DFT results

Q: What does r2SCAN give for a Zn substitutional on Ni in L21 ScNi2Al (1 of 16 replaced)?
A: The lattice parameter a is 6.028 Å, the average of the 8 shortest interatomic distances from the doping site is 2.660 Å and the relative change in volume per atom is 1.026 %.

Task: estimate the r2SCAN result for Pb substituting for In (site 2 of 2) in In4Al3Sb7 in Imm2 (1 in 8).
Answer: lattice parameter a 4.530 Å, lattice constant b 31.82 Å, lattice parameter c 6.420 Å, average of the 4 shortest interatomic distances from the doping site 2.973 Å and relative change in volume per atom 1.510 %

Task: estimate the r2SCAN result for LiCa2TcH6 in Fm-3m.
Answer: lattice parameter a 7.299 Å

Q: What does PBEsol give for ZnPbF6 in R-3, rhombohedral?
A: The lattice parameter a is 5.275 Å, the lattice parameter c is 14.24 Å, the ρ is 5.611 g cm⁻³, the average nearest-neighbor distance ⟨dNN⟩ is 2.024 Å and the minimum atomic pair distance r_min is 2.014 Å.
When it is measured, a = 5.21, c = 14.15 Å.

Task: estimate the r2SCAN result for AuInSb in P3m1, trigonal.
Answer: lattice parameter a 4.097 Å, lattice parameter c 5.098 Å, ρ 9.716 g cm⁻³, average nearest-neighbor distance ⟨dNN⟩ 2.796 Å and minimum atomic pair distance r_min 2.785 Å

Task: estimate the HSE06+D3 result for a Si substitutional on B in Be2H4BNO3F2 in R3, rhombohedral (1 of 4 replaced).
Answer: lattice parameter a 4.475 Å, lattice parameter c 19.37 Å, average of the 3 shortest interatomic distances from the doping site 1.626 Å and relative change in volume per atom 2.978 %

Task: estimate the r2SCAN result for TlCoF6 in R-3, rhombohedral.
Answer: lattice parameter a 5.114 Å and lattice parameter c 14.22 Å

Q: What does HSE06 give for ordered AlP0.8Sb0.2 in Cm, monoclinic?
A: The lattice parameter a is 13.14 Å, the lattice constant b is 3.966 Å, the lattice parameter c is 9.714 Å, the ρ is 2.869 g cm⁻³, the average nearest-neighbor distance ⟨dNN⟩ is 2.396 Å and the conventional unit-cell parameter β is 119.5 degrees.

Task: estimate the PBEsol result for an Au substitutional on Ni (site 6 of 6) in Ni6Cu7Al in Amm2, orthorhombic (16.7% Au-doped).
Answer: lattice parameter a 4.126 Å, lattice constant b 2.605 Å, lattice parameter c 30.20 Å, average of the 12 shortest interatomic distances from the doping site 2.633 Å and relative change in volume per atom 5.242 %

Q: What does r2SCAN give for V3Mn4Ga in Pmmm, orthorhombic (remark: doubtful)?
A: The lattice parameter a is 3.041 Å, the lattice constant b is 4.223 Å and the lattice parameter c is 8.453 Å.

Task: estimate the r2SCAN+rVV10 result for V substituting for Si in CuSiO3 in Pmma (1 in 8) (remark: not the ground state; doubtful).
Answer: lattice parameter a 8.463 Å, lattice constant b 2.858 Å, lattice parameter c 4.649 Å, average of the 4 shortest interatomic distances from the doping site 1.771 Å and relative change in volume per atom 0.372 %

Task: estimate the r2SCAN result for Mg2Ir2Si in P4/mbm, tetragonal.
Answer: lattice parameter a 6.103 Å and lattice parameter c 4.357 Å